C-type CrP3O9 (Cc, No. 9) by r²SCAN+U -> bulk modulus divided by modulus of rigidity 1.15, longitudinal wave speed c_L 6.64 km s⁻¹, S-wave velocity V_S 4.21 km s⁻¹, v_m 4.63 km s⁻¹, T_D 604 K, theoretical minimum κ_L 1.6 W m⁻¹ K⁻¹
Ca3SeS2 (P-3m1, No. 164) by DFT-r2SCAN -> second-order elastic constant C11 110 GPa, second-order elastic constant C12 29.1 GPa, second-order elastic constant C13 35.5 GPa, second-order elastic constant C33 103 GPa, second-order elastic constant C44 46.9 GPa, second-order elastic constant C14 8.9 GPa
La4AsS3 (I4/mmm, No. 139) by r²SCAN+rVV10 -> N(E_F) 0.49 per eV per atom
Cs2VTeSe2 (C2/m) by DFT-HSE06 -> calculated smallest direct gap 2.02 eV, calculated E_g (with SOC) 1.98 eV
ThNBr (P4/nmm, No. 129) by r²SCAN+rVV10 -> electron mass m* in the basal (ab) plane 0.57 m0, m_e* along c 1.2 m0
CoNb2Si2 (Immm, No. 71) by DFT-r2SCAN -> plasma frequency 3.51 eV, rms electron group velocity at E_F 3.44 ×10⁵ m/s, electrical resistivity times electron MFP 14.5 ×10⁻¹⁶ Ω m², ħω_p,min 2.96 eV, maximum Drude plasma frequency 3.92 eV, ρ_0λ along the best axis 12.0 ×10⁻¹⁶ Ω m²
CuRhBaSb2 (P4/nmm, No. 129) by DFT-r2SCAN -> V_zz(Cu) -0.75 ×10²¹ V/m², EFG asymmetry (Cu) 0.00, Cu quadrupolar coupling magnitude 3.97 MHz, max. NQR freq. (Cu) 1.98 MHz
PdScY2 (P4/mmm, No. 123) by DFT-r2SCAN -> N(E_F) 0.77 per eV per atom
RuMoHf2 (P4/mmm, No. 123) by DFT-r2SCAN -> interband ε_2 at 0.5 eV 82, interband ε_2 at 0.75 eV 33, interband ε_2 at 1 eV 16, interband ε_2 at 1.25 eV 16, interband ε_2 at 1.5 eV 17, interband ε_2 at 2 eV 19
VRbCl6 (C2/m, No. 12) by r²SCAN+rVV10 -> effective mass of electrons at an angle of 4° to the crystallographic a axis 2.0 m0, conduction-band effective mass along b 2.6 m0, effective electron mass at 4° to the ab-plane normal 6.3 m0
TiCe3K3Se8 (R-3m, No. 166) by r²SCAN+rVV10 -> saturation magnetisation μ_0M_s 0.074 T, P(E_F) 89 %
K2UB2O6 (R-3m, No. 166) by r²SCAN+U -> net magnetization 0.18 μ_B/atom
KNaCoO3 (C2/c) by r²SCAN+U -> Na quadrupolar coupling magnitude 2.02 MHz, max. NQR freq. (Na) 1.15 MHz, V_zz(Co) 10.9 ×10²¹ V/m², EFG asymmetry (Co) 0.88, Co quadrupolar coupling magnitude 110 MHz, max. NQR freq. (Co) 21.7 MHz
TcNiBi2O6 (P21/c, No. 14) by r²SCAN+U -> electron effective mass 0.78 m0
Ru2YbGe2 (I4/mmm, No. 139) by DFT-r2SCAN -> largest on-site spin moment (sphere-integrated) 0.31 μ_B; vs lab value: ordered moment = 2.9 μB (for Yb, 1.9 K, neutron powder diffraction)
C16H16Cl2GaNO3 (P-1, No. 2) by r²SCAN+rVV10 -> formation energy from the elements -0.23 eV per atom
PtVTi2 (Ama2, No. 40) by DFT-r2SCAN -> V-site μ_spin magnitude (incl. SOC) 1.00 μ_B
Bi2CdBa2 (Ibam, No. 72) by r²SCAN+rVV10 -> Bi 6p orbital occupancy per atom 4.8, occupied Bi 6p band center relative to the valence band maximum -1.55 eV
In9Cu2Ca3 (Immm, No. 71) by DFT-r2SCAN -> V_zz(Cu) -0.80 ×10²¹ V/m², EFG asymmetry (Cu) 0.11, Cu quadrupolar coupling magnitude 4.28 MHz, max. NQR freq. (Cu) 2.14 MHz
HfY15O24 (C2, No. 5) by DFT-r2SCAN -> PDOS(E_F) of yttrium 4d orbitals per eV per atom of Y 0.18, PDOS(E_F) of hafnium 5d orbitals per eV per atom of Hf 0.061, PDOS(E_F) of oxygen 2p orbitals per eV per atom of O 0.025
Ga5ZnRu6 (Cmmm, No. 65) by DFT-r2SCAN -> formation energy from the elements -0.26 eV per atom
C8H9F8N4NiSb (P4/nmm, No. 129) by r²SCAN+rVV10 -> ⟨V_Bader⟩(Ni) 8.9 Å³, ⟨V_Bader⟩(Sb) 8.2 Å³, ⟨V_Bader⟩(C) 9.2 Å³, ⟨V_Bader⟩(N) 12.8 Å³, ⟨V_Bader⟩(H) 4.5 Å³, ⟨V_Bader⟩(F) 15.4 Å³
Fe4Cs7S8 (Cc, No. 9) by r²SCAN+rVV10 -> energy separation to the next valence band of the same spin 0.00 eV, absolute VBM↑–VBM↓ separation 0.19 eV
ZnLa8Si2 (C2/m, No. 12) by DFT-r2SCAN -> bulk modulus 36 GPa
MoW3 (Fm-3m, No. 225) by DFT-r2SCAN -> N(E_F) 0.45 per eV per atom
Au2Pt2Sr5 (Cmce, No. 64) by DFT-r2SCAN -> ⟨V_Bader⟩(Sr) 20.6 Å³, ⟨V_Bader⟩(Pt) 37.9 Å³, ⟨V_Bader⟩(Au) 43.7 Å³
BaCu5As3 (Cmcm) by DFT-r2SCAN -> Ba 5p orbital occupancy per atom 6.0, barium 5p band centre (filled states only, Fermi level at zero) -13.57 eV, Cu 3d orbital occupancy per atom 9.7, copper 3d band centre (filled states only, Fermi level at zero) -3.12 eV, As 4s orbital occupancy per atom 1.7, arsenic 4s band centre (filled states only, Fermi level at zero) -11.42 eV
ZrNi4As2 (P42/mnm) by DFT-r2SCAN -> Zr atomic magnetic moment μ(Zr) 0.04 μ_B, Ni atomic magnetic moment μ(Ni) 0.13 μ_B
Zn2Rh7Y3 (R-3m, No. 166) by DFT-r2SCAN -> unscreened free-electron (Drude) plasma energy 2.30 eV, smallest eigenvalue of the unscreened plasma frequency tensor 1.97 eV, position of the lowest plasmon resonance 10.63 eV, −Re(ε)/Im(ε) at a wavelength of 633 nm 0.31, solar absorptance of an opaque sample 34 %, visible light transmission (VLT) through a 10 nm film 19 %
TiSeS (P2/m, No. 10) by r²SCAN+rVV10 -> R(450 nm) 26 %, R(550 nm) 39 %, R(633 nm) 45 %, R(650 nm) 45 %
WMo2Se4S2 (P3m1) by r²SCAN+rVV10 -> W 5d orbital occupancy per atom 4.9, occupied W 5d band center relative to the valence band maximum -3.93 eV, Mo 4d orbital occupancy per atom 5.2, occupied Mo 4d band center relative to the valence band maximum -2.89 eV, Se 4p orbital occupancy per atom 4.2, occupied Se 4p band center relative to the valence band maximum -3.41 eV
cubic HgCsCl3 (Pm-3m, No. 221) by r²SCAN+rVV10 -> G 14.1 GPa, elastic modulus (E) 37.5 GPa, Poisson's ratio ν 0.33, mass per unit volume 4.96 g cm⁻³, bulk modulus under hydrostatic loading 37.3 GPa, universal anisotropy index A^U 0.22